First-principles data

When InGa2P2As (Imm2) is calculated with PBEsol, the length of lattice vector a is 3.978 Å, the unit cell dimension b is 3.995 Å, the lattice constant c is 17.05 Å, the ρ is 4.795 g/cm^3, the avg. NN distance rNN is 2.415 Å and the shortest nearest-neighbor distance is 2.379 Å. We ran PBEsol on Fe_Cu in Al4CuW (Cmme) (site fraction 1/6) and found that its length of lattice vector a is 5.309 Å, its unit cell dimension b is 8.804 Å, its lattice constant c is 8.654 Å, its ⟨dNN⟩ (dopant site, 10-fold coordination) is 2.533 Å and its relative variation of the volume per atom is 2.502 %. We ran PBE on Ga_Si (site 5 of 13) in GeSi13 (R3m) (dopant: Ga, 2.56%) and found that its length of lattice vector a is 3.886 Å, its lattice constant c is 66.49 Å, its ⟨dNN⟩ (dopant site, 4-fold coordination) is 2.420 Å and its relative variation of the volume per atom is 0.333 %. We ran r2SCAN on Al3Cu2 (I4/mmm) and found that its length of lattice vector a is 2.737 Å and its lattice constant c is 18.36 Å. When Ga_Cd in ordered Zn0.75Cd0.25Te0.5Se0.5 (Cmm2) (site fraction 1/4) is calculated with r2SCAN, the length of lattice vector a is 8.431 Å, the unit cell dimension b is 8.598 Å, the lattice constant c is 5.958 Å and the relative variation of the volume per atom is -0.341 %. We ran PBEsol on NiSi (Pmmn) and found that its length of lattice vector a is 2.945 Å, its unit cell dimension b is 3.281 Å, its lattice constant c is 4.678 Å, its ρ is 6.376 g/cm^3, its avg. NN distance rNN is 2.334 Å and its shortest nearest-neighbor distance is 2.334 Å. As measured, NiSi (Pmmn) has a = 3.021 Å (synchrotron powder XRD, on the paper's own axes). As measured, NiSi (orthorhombic, Pnma) has a density of 5.92 g/cm³ (theoretical density). When monoclinic Li2SO4 is calculated with PBE, the length of lattice vector a is 8.534 Å, the unit cell dimension b is 5.009 Å, the lattice constant c is 8.348 Å, the ρ is 2.148 g/cm^3, the avg. NN distance rNN is 1.619 Å and the β (conventional cell) is 107.7 degrees. In experiments on it, a = 8.474 Å (diffraction, on the paper's own axes) and the density is 2.22 g/cm³ (monoclinic). When RuRe2B2 (P4/mbm) is calculated with r2SCAN, the length of lattice vector a is 5.455 Å and the lattice constant c is 3.633 Å.